DFT results

titanium tin carbide MAX phase (P6_3/mmc)
functional: r2SCANh
lattice constant a: 3.148 Å
c lattice constant: 13.781 Å
measured: a = 3.16, c = 13.67 Å (MAX phase)

gray As (R-3m)
functional: MS2
lattice constant a: 3.759 Å
c lattice constant: 10.276 Å
measured: a = 3.77, c = 10.56 Å (A7)

rock-salt KBr (Fm-3m)
functional: r2SCAN meta-GGA
lattice constant a: 6.603 Å
measured: a = 6.59 Å (rock salt, single crystal, X-ray diffraction)

orthorhombic OsB2 (Pmmn)
functional: AM05
lattice constant a: 2.855 Å
cell parameter along the b axis: 4.661 Å
c lattice constant: 4.058 Å
measured: a = 4.684, b = 2.871, c = 4.075 Å (on the paper's own axes)